Within DD-RSH-CAM, As₂Ca₂Sr (P3̄m1, trigonal) is found to have a calculated E_g (direct) of 2.481 eV.
Within GW (G₀W₀@HSE06), BiF₆HgK (P6̄, hexagonal) is found to have a calculated E_g (direct) of 6.509 eV.
Within TPSS, GaAl2As3 (P31m) is found to have a calculated E_g (direct) of 1.301 eV.
α-cristobalite SiO2 (P41212) (+2% biaxial strain in the (100) plane, other dimensions held) was studied in HSE06, where its calculated E_g (direct) equals 7.332 eV. Measurements on unstrained SiO2 (P42/mnm) find an optical gap of 8.75 eV (single crystal, 290 K, optical absorption threshold).
Within HISS+SOC, ordered Rb₀.₈Li₀.₂I (R3̄m, rhombohedral) is found to have a calculated E_g (direct) of 4.684 eV.
SnFCl (P4/nmm) was studied in HSE06, where its calculated E_g (direct) equals 3.961 eV.
Within HISS+SOC, ordered Cs₀.₇₅Rb₁.₂₅Se (Pm, monoclinic) is found to have a calculated E_g (direct) of 2.859 eV and a hole effective mass m_h* harmonically averaged over directions of 2.189 m_0.
Within WC, CdS₃TeZn₃ (Cm, monoclinic) (-1.5% uniaxial strain along [100]) is found to have a calculated E_g (direct) of 0.368 eV.
CsS₂Sb (R3̄m, rhombohedral) was studied in DD-RSH-CAM, where its calculated E_g (direct) equals 2.028 eV.
Br₆LaRbSn (P312, trigonal) (+2% biaxial strain in the (11-20) plane, other dimensions held) was studied in optB86b-vdW, where its calculated E_g (direct) equals 3.102 eV.
Within HISS, Cd₅Mg₂Te₇ (R3m, rhombohedral) is found to have a calculated E_g (direct) of 2.169 eV.
Within vdW-DF3-opt1, CdS (R3m, rhombohedral) (+2.25% biaxial strain in the (0001) plane) is found to have a calculated E_g (direct) of 0.829 eV. In experiments on unstrained CdS (P63mc), the band gap is 2.4 eV (bulk).
Within HISS, Mn2As3P5 (P1) is found to have a calculated E_g (direct) of 2.120 eV.
F₂H₃K₅ (C2/m, monoclinic) was studied in HSE06, where its calculated E_g (direct) equals 5.215 eV.
Within HSE06, C₆MgN₆O₆Sr₂ (R3̄, rhombohedral) is found to have a calculated E_g (direct) of 5.800 eV.
Within HSE12s, C₂MgN₂S₂ (P2₁/c, monoclinic) is found to have a calculated E_g (direct) of 4.817 eV.